Computed values

SevenNet-l3i5 (machine-learned potential) predicts that Sb3As5 [R3m] has a bulk modulus B of 33 GPa.
SevenNet-0+D3(BJ) (machine-learned potential) gives Sb4SSe3Te2 [Cm] a lowest optical phonon frequency at Γ (imaginary shown as negative) of 31.88 cm-1.
PBE+D3(BJ) gives a sheet of NbSSe [P-3m1] (2 layers) a mean nearest-neighbour (NN) spacing of 2.507 Å, a height difference Δz between the highest and lowest atoms of 9.259 Å and an average spacing between adjacent layers of 5.941 Å.
LDA predicts that a sheet of α-MgCl2 [R-3m] (2 layers) has an ionization energy of 8.60 eV.
HSE06@PBE gives the (101̄0) 2H-SiC surface [P6₃mc] (13.3 Å thick hydrogen-passivated film) a computed lowest direct bandgap of 3.976 eV. Experimentally, bulk SiC (3C, F-43m) has a smallest direct gap of 6.0 eV (298 K).
r2SCAN+rVV10 predicts that VTaO4 [Pmn21] (remark: doubtful: it includes the strain energy of another functional's geometry) has a formation enthalpy of -2.94 eV atom⁻¹.
GGA-PBEsol predicts that ZnGeSn2O6 [R3] has a computed E_gap of 0.96 eV.
GGA-PBEsol predicts that the (100) surface of PdNiSi2 [Pmn21] (8.5 Å film) has an electron work function of 4.82 eV.
GGA-PBE gives NbMoCN [P3m1] a density of states N(E) averaged over approximately E_F ± 0.4 eV of 0.367 states/eV per atom.
LDA gives the (110) Pt₂GeSi surface [Pmc2₁] (9.3 Å thick film) an E_surf of 1.23 J/m2.
GGA-PBEsol predicts that a Bi_Sn center in Cs₄Au₇Sn₂ [R3̄m] (1/4 substitution) has a substitution energy E_sub of 0.43 eV.
PBEsol+D3(BJ) gives the (0001) surface of β-Si3N4 [P63/m] (4.4 Å film) a computed lowest direct bandgap of 1.308 eV. Experimentally, bulk Si3N4 (cubic spinel, Fd-3m) has a band gap of 4.8 eV (powder, soft X-ray absorption and emission spectroscopy).